DFT results

Ga2TeSe, atomically thin sheet by HSEsol (remark: doubtful) => ionization energy 5.73 eV
HfSe (P-6m2), (11-20) surface, 7.0 Å film by r²SCAN => ionization energy 3.57 eV
Ta2O5, (010) film, about 13 Å thick by GGA-PBEsol => ionization energy 5.64 eV
Si2GeSn(11-20) surface (#156), H-capped slab of thickness 8.1 Å by r²SCAN => ionization energy 4.89 eV
InBP2(11-20) surface (#160), 7.3 Å slab by GGA-PBEsol => ionization energy 5.04 eV
BiSbSeTe2 (R3m), sheet, 2 layers by PBEsol+D3(BJ)+SOC (remark: doubtful) => ionization energy 4.96 eV
MgSnI4Br2, atomically thin sheet by LAK => ionization energy 6.89 eV
GaSe (P-6m2), sheet, 1 layer by PBEsol+D3(BJ) => ionization energy 5.90 eV; vs measured: GaSe (P-6m2): ionisation energy 5.4 eV (ultraviolet photoemission in ultrahigh vacuum)
MoSSe (#186), atomically thin sheet, 1 layer thick by LDA (remark: doubtful) => ionization energy 5.36 eV
LiAlS2(11-20) surface (#160), 3.8 Å slab by GGA-PBE => ionization energy 6.44 eV
Sc2O3(0001) surface (#167), 7.1 Å slab by GGA-PBE => ionization energy 8.34 eV
Ga2NAs, (11-20)-cut slab, slab thickness of about 7 Å, surface indexed in the ordered cell by WC => ionization energy 4.93 eV
GaAlN2(11-20) surface (#156), 9.4 Å slab by HSE06@PBE => ionization energy 6.72 eV
orthorhombic perovskite SrZrO3(001) surface (#62), 5.8 Å slab by GGA-PBE => ionization energy 4.95 eV
As2Se3 (R-3m), sheet, 1 layer by r²SCAN+rVV10 => ionization energy 5.48 eV
KScBr4(010) surface (#65), 15.9 Å slab by GGA-PBEsol => ionization energy 6.24 eV
MoSeTe (#160), atomically thin sheet, 1 layer thick by r²SCAN (remark: doubtful) => ionization energy 4.87 eV
α-quartz SiO2 (P3121), (0001) surface, 7.3 Å film by GGA-PBE => ionization energy 8.43 eV; vs measured: SiO2 (amorphous): ionisation energy 9.4 eV
reidite (ZrSiO4) (I41/a), (001) surface, 10.6 Å film by GGA-PBE => ionization energy 7.37 eV
HfTiSe4(010) surface (#7), 19.4 Å slab by r²SCAN => ionization energy 5.96 eV
MgSb2O6(100) surface (#136), 7.0 Å slab by r²SCAN+D4 => ionization energy 8.55 eV
KNO3 (R3m), (11-20) surface, 11.0 Å film by r²SCAN => ionization energy 6.41 eV
M'-YTaO4 (P2/c), (010) surface, 11.1 Å film by GGA-PBE => ionization energy 7.53 eV
LuOF (R-3m), (0001) surface, 12.4 Å film by HSE06@PBE => ionization energy 7.86 eV
B1 BaS(001) surface, 9.6 Å slab by GGA-PBE => ionization energy 4.23 eV; vs measured: BaS (cubic, Fm-3m): ionisation energy 4.9 eV (298 K, photoelectric threshold)
MgGeO3(100) surface (#12), 21.3 Å slab by WC => ionization energy 6.48 eV
CsAlBr4(100) surface (#62), 12.6 Å slab by r²SCAN => ionization energy 7.14 eV
MgZnO2(001) surface (#141), 4.3 Å slab by LDA => ionization energy 5.03 eV
Pt3S2Se4, sheet by WC => ionization energy 5.85 eV
SrCo2As2 (I4/mmm), (101) surface, 3.8 Å film by RPBE => ionization energy 4.28 eV
LiF (Fm-3m), (001) surface, 4.0 Å film by GGA-PBEsol => ionization energy 7.69 eV; vs measured: LiF (Fm-3m): ionisation energy 12 eV (photoemission threshold, Eg + Ea)
LiGaS2(110) surface (#122), 8.0 Å slab by HSE06@PBE => ionization energy 7.12 eV